[PBEsol+D3(BJ)] SiSe2 (Ibam): calculated band gap = 1.88 eV; vs experiment: SiSe2 (phase not stated): band gap = 2.4 eV
[PBEsol+DMFT] Nb2Fe3Pt3 (#47): largest lasting moment of a d shell in the paramagnet = 1.583 μB, largest instantaneous moment of a d shell = 2.251 μB, mass enhancement of the quasiparticles = 2.351
[PBEsol+DMFT] MoWB2O8 (#81), (1+1) SL: largest lasting moment of a d shell in the paramagnet = 1.728 μB, largest instantaneous moment of a d shell = 2.118 μB
[rev-vdW-DF2] Mo3WTe2S2Se4 (#6), (2+2) SL: hole mass (harmonic mean over directions) = 1.751 m_e
[WC] HfPdRuCu (#123), (1+1) SL: density of states within about 0.4 eV of the Fermi level = 0.596 states/eV per atom
[DFT (LDA)] CuIrAl4 (Pmmn), 2 + 2 superlattice: energy of formation = -0.42 eV/atom
[MGGAC] TiTaCo (#69): density of states within about 0.4 eV of the Fermi level = 1.103 states/eV per atom
[SevenNet-0 (machine-learned potential)] Sc4RuCuAgGa (#160), (1+1) SL: bulk modulus = 90 GPa
[DFT-PBEsol] CoCuPtAl2 (Pmm2), 1 + 1 superlattice: calculated band gap = 0.00 eV
[DFT-r2SCAN] InSe (Pnnm): onset of strong absorption (10 per μm) = 1.891 eV, reflectance at 589 nm = 35.69 %, refractive index at 589 nm = 3.851, extinction coefficient at 589 nm = 0.648, refractive index at 193 nm = 1.592, extinction coefficient at 193 nm = 2.065
[SCAN+rVV10] anatase-type ZrO2 (I41/amd): calculated band gap = 4.48 eV; vs experiment: ZrO2 (phase not stated): band gap = 5.8 eV (indirect)
[MACE-MPA-0 (machine-learned potential)] Rh6FeIr (#187), (1+1) SL: volume = 14.0 Å³/atom
[DFT-r2SCAN] PtAu3 (#166): volume = 16.9 Å³/atom
[rev-vdW-DF2] Ge4SeSTe2 (#6), (2+2) SL: onset of strong absorption (10 per μm) = 0.892 eV, reflectance at 589 nm = 50.95 %, refractive index at 589 nm = 4.842, extinction coefficient at 589 nm = 2.315, refractive index at 193 nm = 0.941, extinction coefficient at 193 nm = 1.971
[rev-vdW-DF2] AlSbGa2Se4Te2 (R3m), 2 + 2 superlattice: volume = 26.9 Å³/atom
[DFT-PBEsol] ScGaGeTe (#10), (1+1) SL: density of states within about 0.4 eV of the Fermi level = 0.450 states/eV per atom
[HISS] Ti2AgAu (#10), (4+4) SL (remark: doubtful): volume = 17.4 Å³/atom
[PBEsol+D3(BJ)] In2AlGaSe6 (R3m), 1 + 1 superlattice: calculated band gap = 0.47 eV
[PET-OMat-S (machine-learned potential)] Mn2Co4AlGe (#129), (2+2) SL: shear modulus (Hill average) = 102.3 GPa, Young's modulus (Hill average) = 264.4 GPa, Poisson's ratio (Hill average) = 0.292, longitudinal speed of sound in a polycrystal = 6.630 km/s, transverse speed of sound in a polycrystal = 3.590 km/s, elastic Debye temperature = 526.2 K
[DFT-PBEsol] ZrTiO4 (#31), (2+2) SL: volume = 12.8 Å³/atom
[DFT-r2SCAN] TiS (#194): density = 4.477 g/cm³, mean distance to the nearest neighbour = 2.476 Å, lattice constant a = 3.266 Å, lattice constant c = 6.417 Å, mean distance from S to its 6 nearest neighbours = 2.476 Å; vs experiment: density = 4.46 g/cm³ (hexagonal, theoretical density), a = 3.305, c = 6.36 Å
[SevenNet-0 (machine-learned potential)] FePtMn2Co2Ni2 (#38), (1+1) SL: volume = 11.6 Å³/atom
[WC] LaTa2Sn2 (#139): density of states within about 0.4 eV of the Fermi level = 0.451 states/eV per atom
[DFT-PBEsol] CsTmO2 (#166): volume = 17.6 Å³/atom